When a neutral In vacancy in Na3AgIn2 [Fd-3m] (In-rich) is calculated with r²SCAN, the formation energy E_f is 1.16 eV.

When Nd4O4Se3 [Amm2] is calculated with r2SCAN+rVV10, the cell volume per atom is 19.8 Å3/atom. Experiment gives it a volume of 19.66 Å³/atom (293 K, diffraction).

We ran r2SCAN+rVV10 on BaIn2Te4 [Cccm] and found that its formation energy E_f of the most favorable swap defect between two different elements is 3.28 eV.

We ran r²SCAN on HfZrB4 [Pmmm] and found that its formation enthalpy is -1.07 eV per atom.

When TaRu2Be [Fm-3m] is calculated with r²SCAN, the compression modulus is 251 GPa.

We ran r²SCAN on the (013) NbPt2 surface [Immm] and found that its E_vac − EF is 4.80 eV.

When defect chalcopyrite cadmium aluminum sulfide is calculated with HSE06, the total magnetic moment per atom is 0.00 μB/atom.

When Si_i in Pt2Ga2Al [P-3m1] is calculated with r²SCAN (remark: with one Ga atom pushed out of its site, with the framework broken), the binding energy of a single interstitial Si atom is -2.26 eV.

When Ba6SnNb4O18 [R-3m] is calculated with HSE06, the calculated minimum direct band gap is 4.77 eV.

When Pd6CuSb [C2/m] is calculated with r²SCAN, the total magnetic moment per atom is 0.00 μB/atom.

When the (100) TaV3C surface [Pnma] is calculated with r²SCAN, the E_vac − EF is 4.58 eV.

When the (100) Ca2Cu2Si surface [C2/c] is calculated with r²SCAN, the E_vac − EF is 2.44 eV.